When mercury gallium nitride (Hg₃GaN) (Pm3̄m) is calculated with DFT-PBEsol, the density of states within about 0.2 eV of the Fermi level is 0.515 states/eV per atom, the elastic constant C11 is 73.98 GPa, the elastic constant C12 is 52.34 GPa and the elastic constant C44 is -5.08 GPa.

When WP (P63/mmc) (at 2.5 GPa, started as wurtzite) is calculated with PET-OMat-S (machine-learned potential), the enthalpy relative to the WC type structure is 749.0 meV/atom.

When PbSnSSe (Amm2) (-3% strain applied along the [100] axis) is calculated with r2SCAN+rVV10, the lattice constant a is 4.123 Å, the lattice constant b is 4.265 Å, the lattice constant c is 11.83 Å, the density is 6.976 g/cm³, the mean distance to the nearest neighbour is 2.702 Å and the shortest distance from Se to its first shell of neighbours is 2.650 Å.

We ran DFT-PBE on Ga₂B₃N₃P₂ (Cm) (at 10 gigapascals) and found that its hole mass (harmonic mean over directions) is 0.375 m_e.

When hafnium zirconium oxide (Hf₃ZrO₈) (P4̄m2) (ε_biax = -0.5% in the (100) plane) is calculated with DFT (LDA), the computed band gap is 4.18 eV.

When magnesium oxide (MgO) is calculated with DFT-PBEsol, the volume is 9.3 Å³ per atom. Experimentally, MgO (Fm-3m) has a volume of 9.35 Å³/atom (300 K, diffraction).

We ran DFT-PBEsol on ZrSi₂O₆ (C222) (at 2 gigapascals) and found that its volume is 16.8 Å³ per atom.

When a 2D sheet of chromium triiodide (CrI₃) is calculated with HSEsol, the electron affinity is 4.24 eV.

When tungsten tetraboride (WB₄) (Immm) (+1.5% biaxial (001) strain at constant perpendicular cell length) is calculated with MACE-MPA-0 (machine-learned potential) (remark: without LO-TO splitting), the top optical phonon is 807 cm⁻¹.

When indium scandium manganese oxide (InScMn₂O₆) (P3̄m1) (in the ferromagnetic phase) is calculated with DFT-PBEsol, the net moment is 0.74 μB per atom.

When Pb2ZrTiO6 (Pmm2) (+1% biaxial strain in the (001) plane) is calculated with MACE-MPA-0 (machine-learned potential), the energy relative to the unstrained cell is 0.550 meV/atom and the mean in-plane stress, positive in tension is 0.519 GPa.

We ran MACE-MPA-0 (machine-learned potential) on Ag2GeO2 (C2/c) and found that its energy of formation is -0.65 eV per atom.

We ran DFT-PBEsol on gallium aluminum antimonide (Ga₂AlSb₃) (P3m1) and found that its bulk modulus is 53 GPa.

When strontium calcium fluoride (SrCaF₄) (P4/nmm) is calculated with GW (G0W0 from PBE), the computed band gap is 10.35 eV.

We ran DFT-r2SCAN on Ba3LaTaAl3O12 (Amm2) and found that its density of states within about 0.4 eV of the Fermi level is 0.272 states/eV per atom.

We ran PBE+D3(BJ) on arsenic triselenide (As₂Se₃) (C2/m) (-2% strain applied along the [001] axis) and found that its lattice constant a is 13.30 Å, its lattice constant b is 3.770 Å, its lattice constant c is 9.091 Å, its density is 5.670 g/cm³, its mean distance to the nearest neighbour is 2.543 Å and its shortest distance from As to its first shell of neighbours is 2.467 Å. Measurements on As2Se3 (C2/m) find a = 13.37, b = 3.73, c = 9.31 Å (powder, diffraction, on the paper's own axes). Measurements on unstrained As2Se3 (amorphous, glass) find a density of 4.69 g/cm³.

When FeSb (P63/mmc) (no spin) is calculated with DFT-PBE, the computed band gap is 0.00 eV.

When In3Al3As2Sb4 (Cm) (+2.25% uniaxial strain along [001], other dimensions held) is calculated with DFT-PBE, the computed band gap is 0.00 eV.

When the Be-Cr-Cu compound Be₁₅Cr₆Cu₈ (Fm3̄m) is calculated with DFT-PBE, the energy of formation is -0.02 eV per atom.

When Hf3TaN4 (R-3m) is calculated with PET-OMat-S (machine-learned potential), the volume is 11.4 Å³ per atom.

We ran PET-OMAD-S (machine-learned potential) on In₄S₅Se (C2) (+0.5% strain applied along the [100] axis) (remark: without LO-TO splitting) and found that its top optical phonon is 326 cm⁻¹.

We ran DFT-PBE on thallium titanium selenide (TlTi₅Se₈) (C2/m) and found that its density of states within about 0.4 eV of the Fermi level is 0.718 states/eV per atom.

We ran DFT-r2SCAN on tungsten trioxide (WO₃) (Cmcm) and found that its computed smallest direct gap is 1.790 eV. Experiment gives WO3 (P21/c) a smallest direct gap of 3.5 eV (direct optical gap, photoelectrochemical).

When B2 ruthenium aluminide (at 12 gigapascals) is calculated with DFT-PBE (remark: without LO-TO splitting), the top optical phonon is 342 cm⁻¹.